First-principles data

r²SCAN predicts that AsHgNaO4 (Cmcm) has a shear modulus of 17 GPa and a Young's modulus of 47 GPa. r²SCAN predicts that pyrite-type nickel diphosphide has a formation energy of -0.4 eV per atom. In the lab, NiP2 (C2/c) shows a formation enthalpy of -40 kcal/mol (298 K). r2SCAN+rVV10 gives CuInMg2S4 (I-42m) a density of 3.40 g/cm³, an energy above competing phases of 44 meV/atom and a cohesive energy of 3.96 eV/atom. r2SCAN+rVV10 predicts that BaFMnSb (P4/nmm) has a bulk modulus of 48 GPa. r²SCAN gives the (041) surface of Sc5Rh2Ga4 (Pbam) a surface energy of 1.4 J/m². r²SCAN gives a HfNi2Si2(112) slab (I4/mmm) (non-spin-polarized) a work function of 4.7 eV. r²SCAN gives TiTaN (P-3m1) a density of 10.47 g/cm³, an energy above competing phases of 66 meV/atom, a cohesive energy of 7.05 eV/atom and a states at Fermi level of 0.31 per eV per atom. HSE gives BiSc3S6 (P21/m) a computed least direct gap of 2.45 eV and a computed band gap with spin-orbit coupling of 2.00 eV. r²SCAN gives BC2V4 (Cmcm) a shear modulus of 164 GPa and a Young's modulus of 410 GPa. HSE predicts that InO6Y3 (R-3) has a computed least direct gap of 5.37 eV. Measurements on Y1.5In0.5O3 (alloy, Ia-3) find a band gap of 4.7 eV (film, UV-vis transmission). r2SCAN+rVV10 gives ordered HgTe0.8S0.2 (Imm2) a bulk modulus of 45 GPa. r²SCAN gives Y3MgO (Pm-3m) a volume of 23 Å³ per atom. RPBE predicts that a FeB-type zirconium monogermanide(001) slab (slab: large) has an adsorption energy of H by RPBE of -0.01 eV, an adsorption energy of Cl by RPBE of -1.83 eV and an adsorption energy of H less that of Cl by RPBE of 1.81 eV. r2SCAN+rVV10 predicts that an Ag2Se4SiZn(121) slab (I-4) has a surface energy of 0.5 J/m². HSE gives a neutral O vacancy in calcite-type GaBO3 (R-3c) (O-rich) a formation energy of 6.2 eV. r²SCAN predicts that a Fe3N8Sr8(010) slab (C2/m) has a work function of 2.6 eV. r2SCAN+rVV10 predicts that ordered Ga0.75Al0.25P (I-42m) has a volume of 20 Å³ per atom. r²SCAN gives Cu4MnPd3 (Immm) a formation energy of -0.2 eV per atom. G0W0 with spin-orbit coupling predicts that InSiS3 (P-31m) has a computed band gap of 2.4 eV. r2SCAN+rVV10 predicts that AgIn3P2Se2 (P-4m2) has a density of 5.26 g/cm³, an energy above competing phases of 12 meV/atom and a cohesive energy of 3.37 eV/atom. r²SCAN predicts that a Ga5Ti2(100) slab (P4/mbm) has a surface energy of 1.5 J/m². r2SCAN+rVV10 predicts that La3RhBi (Pnma) has a formation energy of -0.9 eV per atom. r²SCAN predicts that interstitial Be in ZnZr6N4 (Cmcm) (remark: with one N atom pushed out of its site) has a volume that one added Be atom takes up of 9.8 Å³. an estimate of Ce³⁺'s light (r2SCAN+U ΔSCF and a learned potential's force constants) gives Ca4NF5 (Immm) (site: Ca1) an estimated Stokes shift of Ce³⁺ of 0.52 eV and an estimated width of each of Ce³⁺'s two emission bands at 300 K of 294 meV.